Calculated properties

Compound, Space group, measured, Functional, Static dielectric constant
Ba2MgSi2O7, C2/c, "static permittivity = 8 (polycrystal, microwave dielectric measurement)", r2SCAN, 9
Ag3AsS4, "Pmn2_1, No. 31", -, r2SCAN, 10